With SCAN, we obtain for NaBi [P4/mmm] a volume per atom of 27.7 Å³ per atom.

Calculations on orthorhombic HfCO4 [Pmmm, #47] (under 5 GPa) with r2SCAN (remark: doubtful) yield an electronic DOS in a window of about ±0.4 eV centered on the Fermi energy of 0.202 states/eV per atom.

With HSE06@PBE, we obtain for monoclinic arsenic trisulfide [C2/m, #12] (fixed As2Se3 cell) a computed E_gap of 1.20 eV. In experiments on unstrained As2S3 (amorphous, glass), the optical gap is 2.39 eV (approximate).

With LDA, we obtain for trigonal Al4N3As [P3m1, #156] an electronic DOS in a window of about ±0.2 eV centered on the Fermi energy of 0.135 states/eV per atom.

Calculations on Co [Fm-3m] with LDA+SOC yield a net spin moment of 1.63 μB per atom. When it is measured, the saturation moment per atom is 1.7 μB (fcc, approximate value).

Calculations on monoclinic Ta2Mo2SeTe7 [Pm, #6] (+1.5% (001) biaxial strain) with r2SCAN+rVV10 yield a first-shell Te bond distance (max.) of 2.892 Å and a lattice strain perpendicular to the (001) planes of -1.590 %.

With PBEsol, we obtain for a free-standing 2D crystal of Bi2SeTe2 (remark: without LO-TO splitting) a highest-frequency Γ mode without LO–TO splitting of 160 cm⁻¹.

Calculations on orthorhombic Al7N2P3As2 [Imm2, #44] with SCAN yield a computed E_gap of 0.63 eV.

Calculations on W4S5Te3 [Pm] with LDA yield a computed smallest valence-to-conduction band gap at the same k-point of 1.130 eV.

With MACE-MPA-0 (machine-learned potential), we obtain for NiAs-type platinum monobismuthide an isotropic shear modulus μ (Hill approximation) of 27.14 GPa, a Hill Young's modulus EH of 74.74 GPa, an elastic stiffness c11 of 127.3 GPa, an elastic stiffness c12 of 91.52 GPa, an elastic stiffness c13 of 72.57 GPa and an elastic stiffness c33 of 188.9 GPa.

With revPBE, we obtain for orthorhombic SnPb2S3 [Immm, #71] ((001) plane strained biaxially by +4.5%, remaining dimensions unchanged) (remark: doubtful: so small a gap may close between the k-points) a computed E_gap of 0.08 eV.

Calculations on SrSnS3 [P63/mmc] with PBE+D3(BJ) (remark: doubtful) yield an electronic DOS in a window of about ±0.2 eV centered on the Fermi energy of 0.146 states/eV per atom.

With PBEsol, we obtain for tetragonal CoNi2RhAl4 [P4/mmm, #123] a volume per atom of 12.0 Å³ per atom.

Calculations on monoclinic H4MgO2Cl2 [C2/m, #12] with PBE yield a volume per atom of 13.6 Å³ per atom. Measurements on it find a volume of 12.65 Å³/atom (298 K, diffraction).

With r2SCAN, we obtain for monoclinic Ba2Ca2MnF10 [C2/m, #12] a net spin moment of 0.00 μB per atom.

Calculations on tetragonal IrCuAl4 [P4/mmm, #123] with MACE-MPA-0 (machine-learned potential) yield an elastic stiffness c44 of 50.65 GPa, a Poisson's ratio (Voigt–Reuss–Hill average) of 0.300, a polycrystalline longitudinal sound velocity of 5.639 km s⁻¹, a polycrystalline transverse sound velocity of 3.014 km s⁻¹ and a Debye temperature from elastic constants of 391.8 K.

Calculations on cubic Na2PtH6 [Fm-3m, #225] (+2% (001) biaxial strain) with PBEsol (remark: without LO-TO splitting) yield a highest-frequency Γ mode without LO–TO splitting of 2112 cm⁻¹.

Calculations on rhombohedral Li4TaBiNb2O12 [R3, #146] (uniaxial ε_[0001] = +3%, ε⊥ = 0) with rev-vdW-DF2 (remark: doubtful: it includes the strain energy of another functional's geometry) yield an E_strain of 0.365 meV atom⁻¹.

With PBE, we obtain for tetragonal CdCo2O3 [I-4m2, #119] (remark: not the ground state) a net spin moment of 1.00 μB per atom.

With PBE, we obtain for a free-standing 2D crystal of WMoSe3Te (uniaxially strained by -0.75% along a shortest lattice vector) (remark: doubtful) a CBM depth below vacuum of 3.94 eV.

Calculations on marcasite-type FeSe2 [Pnnm] (+2.4% uniaxial strain along [010], other dimensions held) with PBE (remark: doubtful) yield an E_strain of 7.966 meV atom⁻¹ and an applied uniaxial stress (σ > 0 for tension) of 6.214 GPa.

Calculations on monoclinic zinc metaphosphate [Cc, #9] (-0.5% axial strain in the [010] direction) with PBEsol yield an E_strain of 0.130 meV atom⁻¹ and an applied uniaxial stress (σ > 0 for tension) of -0.303 GPa.

Calculations on tetragonal yttrium oxychloride [P4/nmm, #129] with r2SCAN yield a volume per atom of 16.9 Å³ per atom. Experiment gives YOCl (P4/nmm) a volume of 16.75 Å³/atom (diffraction).

With PET-OMat-S (machine-learned potential), we obtain for tetragonal CdZn2S3 [I-4m2, #119] (+1% (001) biaxial strain) an E_strain of 0.979 meV atom⁻¹ and an average in-plane stress (tensile positive) of 0.705 GPa.

Calculations on cubic BaFeO3 with PBEsol yield a volume per atom of 11.9 Å³ per atom. Measurements on BaFeO3 (R3m) find a volume of 13.08 Å³/atom (293 K, diffraction).

Calculations on alpha-Ga4GeO8 [C2/m, #12] (+6.75% shear, axes [010] and [001]) with PBEsol yield a computed smallest valence-to-conduction band gap at the same k-point of 2.242 eV.

With r2SCAN, we obtain for a sheet of ZnO (+1.5% biaxial strain in its plane) a VBM depth below vacuum of 4.46 eV.

With PBE+D3(BJ), we obtain for trigonal NbW2MoS8 [P3m1, #156] (-1% (0001) biaxial strain) an electronic DOS in a window of about ±0.4 eV centered on the Fermi energy of 0.188 states/eV per atom, an E_strain of 3.367 meV atom⁻¹ and an average in-plane stress (tensile positive) of -2.928 GPa.

With GFN1-xTB (tight binding), we obtain for Ga5P2As2Sb [I-4m2] a volume per atom of 24.3 Å³ per atom.

Calculations on Ga2NAs [Cm] (+0.5% biaxial strain in the (001) plane) with MACE-MPA-0 (machine-learned potential) yield a volume per atom of 17.3 Å³ per atom.

With vdW-DF-cx, we obtain for orthorhombic NbMo2 [Fmmm, #69] an electronic DOS in a window of about ±0.2 eV centered on the Fermi energy of 0.533 states/eV per atom, an average Fermi velocity of 8.041 10⁵ m/s, an isotropic shear modulus μ (Hill approximation) of 105.1 GPa, a Hill Young's modulus EH of 276.5 GPa, a Poisson's ratio (Voigt–Reuss–Hill average) of 0.315 and a polycrystalline longitudinal sound velocity of 6.309 km s⁻¹.

With PBE, we obtain for cubic barium metaplumbate [Pm-3m, #221] a polycrystalline longitudinal sound velocity of 4.784 km s⁻¹, a polycrystalline transverse sound velocity of 2.875 km s⁻¹ and a Debye temperature from elastic constants of 368.2 K. As measured, BaPbO3 (phase not stated) has a Debye temperature of 166 K (oxygen-deficient, n-type).